DFT results

According to r2SCAN+rVV10, Zr8C4N3 in C2/m has a compression modulus of 225 GPa.
At the DFT-r2SCAN level, LaThPb6 in P4/mmm shows an E_f of -0.43 eV atom⁻¹.
According to DFT-r2SCAN, a PuRuB₄(110) slab in Cmmm has a surface energy σ of 2.82 J m⁻².
According to DFT-r2SCAN, a W₃Mo₄(110) slab in I4/mmm has a work function φ of 4.64 eV.
According to DFT-HSE06, ilmenite-type CdTiO₃ has a computed Eg^dir of 4.76 eV. Measurements on CdTiO3 (R-3) find a band gap of 4.03 eV (film, 174.85 nm, UV-Vis transmission).
At the DFT-r2SCAN level, Co₂Ga₃ in P3̄m1 (remark: the magnetic order is undecided) shows a net magnetization of 0.27 μB per atom.
At the DFT-PBEsol level, anti-ThCr2Si2-type La₂BiO₂ shows a D_calc of 7.53 g/cm3, a signed distance to the hull of all other phases (positive above) of -97 meV atom⁻¹ and an electronic DOS g(EF) of 0.16 per eV per atom.
According to DD-RSH-CAM with spin-orbit coupling, BeGeAs2 in I-42d has a computed Eg^dir − Eg (DD-RSH-CAM) of 0.38 eV.
At the DFT-r2SCAN level, a RuGe₂(111) slab in C2/m shows a work function φ of 4.69 eV.
According to r2SCAN, from the Fermi surface, Nb₅Te₄ in I4/m has a mean free-carrier plasma frequency ωpl of 2.72 eV.
At the DFT-HSE06 level, Fe₂Ti₂O₇ in C2/m shows a computed Eg^dir of 3.70 eV, a D_calc of 3.96 g/cm3 and a signed distance to the hull of all other phases (positive above) of 69 meV atom⁻¹.
According to r2SCANh, Na₃Ga₃Te₂O₁₂ garnet has a V/N of 11.7 A^3/atom.
At the DFT-r2SCAN level, Fe₅Co in P4/mmm shows a D_calc of 8.09 g/cm3, a signed distance to the hull of all other phases (positive above) of 1 meV atom⁻¹, an atomisation energy per atom of 4.76 eV atom⁻¹ and an electronic DOS g(EF) of 0.53 per eV per atom.
According to Boltzmann equation in r2SCAN, CaCuAs in P63/mmc has a wave-like tunneling fraction of the lattice thermal conductivity at 300 K from the Boltzmann transport equation with r2SCAN of 2.60 %, a r2SCAN Boltzmann-transport lattice thermal conductivity anisotropy (highest/lowest direction) at 300 K of 1.89, a 300 K lattice thermal conductivity (LTC) in the lowest-κ direction from r2SCAN Boltzmann transport calculations of 3.45 W m-1 K-1, a r2SCAN BTE mode-averaged phonon linewidth normalized by frequency at 300 K of 1.37 % and a Tr(κL)/3 at 300 K from DFT (r2SCAN) and the Boltzmann transport equation of 5.50 W m-1 K-1.
At the DFT-r2SCAN level, ZrIr in Cmcm shows a width of the hyperbolic energy window of 0.00 eV, a chroma in the L*a*b* color space of 3, a CIELAB L* of 77, a colour coordinate a* of 1, a b* of 3 and a lowest plasma energy ħω_p over all polarisations of 2.41 eV.
According to DFT-HSE06, CaAs₂O₆ in P3̄1m has a V/N of 11.5 A^3/atom.
According to DFT-r2SCAN, a monoclinic UFeGe(101) slab has a surface energy σ of 1.51 J m⁻².
At the derived from displacements and Berry phases for the dielectric response (r2SCAN+U) level, CsTiVF₆ in Imma shows a lowest IR-active phonon frequency of 25 1/cm.
At the r2SCAN+D4 level, ordered Sb₂Te₁.₅Se₁.₅ in R3m shows a computed VBM–CBM gap of 0.29 eV. Measurements on Sb2Te1.5Se1.5 (alloy) find an optical gap of 0.09 eV (optical properties).
According to HSEsol, of the electrons alone, at long wavelengths, Tl₃TaSe₄ in I4̄3m has a birefringence Δn of 0.000 and a real part of the refractive index of 2.706.
At the DFT-r2SCAN level, ordered Ga₀.₂Al₀.₈Sb in Imm2 shows a κ_lat along the highest-conductivity axis (T = 300 K, r²SCAN) of 43.27 W m-1 K-1.
At the r2SCAN+rVV10, with independent particles level, La₆FeTl₂ in C2/m shows an Im(ñ) of the film at 193 nm of 1.91, an optical constant n of the film at a wavelength of 193 nm of 0.70 and a thickness giving an optical density (OD) of 3 at a wavelength of 193 nm of 61 nm.
At the DFT-r2SCAN level, Ba3HfTa4O15 in Pc shows an E_f of -3.36 eV atom⁻¹.
According to r2SCAN+rVV10, the (110) surface of Ta2Pd3Se8 in Pbam has a VBM depth below vacuum of 5.44 eV.
At the r2SCAN+U level, Mg8V5O16 in P-1 shows an E_f of -2.76 eV atom⁻¹.
According to a Pourbaix diagram (r2SCAN+rVV10, with tabulated energies of ions and oxides), FeGa2Al6 in P-62m (pH: 7) has an energy above the Pourbaix hull at pH = 7 and E = 1.23 V of 7.03 eV atom⁻¹, a fraction of non-O, non-H atoms dissolved or released as gas at pH 7 and 1.23 V of 0.00 % and a Pilling–Bedworth ratio for the O-containing solids formed at pH 7 and 1.23 V of 2.6.
At the DFT-r2SCAN level, wurtzite-kesterite Ag₂ZnSiS₄ shows a V/N of 20.9 A^3/atom.
According to r2SCAN+U+rVV10, NbVO5 in P4/n has an E_f of -2.64 eV atom⁻¹.
At the DFT-r2SCAN level, TlPaO3 in Pm-3m shows an E_f of -2.95 eV atom⁻¹.
At the DFT-HSE06 level, Sr6Fe(CN2)2N3 in P21212 shows a computed VBM–CBM gap of 1.68 eV.
At the r2SCANh, of the electrons alone, at long wavelengths level, ferroelectric LiTaO₃ shows a birefringence Δn of 0.002 and a real part of the refractive index of 2.097. Measurements on LiTaO3 (R3c) find a size of the birefringence of 0.006 (single crystal, at 589 nm) and a refractive index of 2.1834 (single crystal, at 600 nm).
At the DFT-HSE06 level, ordered Mg₀.₄Hg₀.₂Zn₀.₄Se in C2 shows a computed VBM–CBM gap of 2.22 eV.